At the SOGGA level, the neutral Te(Pt) defect in Pt1 Ta1 Te5 [Cmcm, #63] (42-atom cell, from the pure elements) (remark: doubtful: it includes the strain energy of another functional's geometry) shows a formation enthalpy of 2.0 eV. At the DFT (LDA) level, a 2D slab of Hf1 Nb1 S8 Zr2 [C2/m, #12] (1 layer) shows a formation energy from the elements of -1.6 eV atom⁻¹. As measured, Au5 Ba1 (P6/mmm) has a volume of 21.23 Å³/atom (diffraction). At the DFT (r2SCAN) level, Au5 Ba1 [P6/mmm, #191] shows a V/N of 23 Å^3/atom. According to rMS-RPBEl, Rh1 S2 Sb3 Se6 [C2/m, #12] (remark: doubtful: it includes the strain energy of another functional's geometry) has a formation energy from the elements of -0.1 eV atom⁻¹. At the optPBE-vdW level, the (110) Li2 Si1 Zn1 surface [F-43m, #216] (8.5 Å film) shows an electron work function of 3.3 eV. At the WC level, the (100) Au1 Cu2 Ni1 Sn2 surface [C2/m, #12] (13.0 Å film) shows an electronic DOS in a window of about ±0.2 eV centered on the Fermi energy of 0.438 states/eV per atom. At the SCAN level, a 2D slab of Bi2 Pb1 S4 [R-3m, #166] (2 layers) shows a VBM depth below vacuum of 6.3 eV. According to DFT (r2SCAN), the W(Ti) defect in Mg1 Pt6 Ti1 [P4/mmm, #123] (1 in 4) has an a-axis lattice constant of 3.930 angstrom, a unit-cell edge length c of 7.827 angstrom, an average distance from the dopant site to its 12 nearest neighbors of 2.742 angstrom and a relative change in mean atomic volume of 0.327 %. At the DFT (r2SCAN) level, the neutral V(Si) defect in Ge11 Si1 [P-4m2, #115] (48-atom cell) shows an average nearest-neighbor outward relaxation at the defect site of -0.171 angstrom and a max. displacement of host atoms of 0.197 angstrom. At the r²SCAN+SOC level, the (001) Ag1 S2 Y1 surface [P-421m, #113] (16.3 Å film) shows a CBM depth below vacuum of 3.4 eV. At the DFT (r2SCAN) level, Ag1 Ca1 F4 [I4/mcm, #140] shows a formation energy from the elements of -2.8 eV atom⁻¹. According to hybrid DFT (HSE06), Pd13 Si2 [P-1, #2] (remark: doubtful: it includes the strain energy of another functional's geometry) has a formation energy from the elements of -0.4 eV atom⁻¹.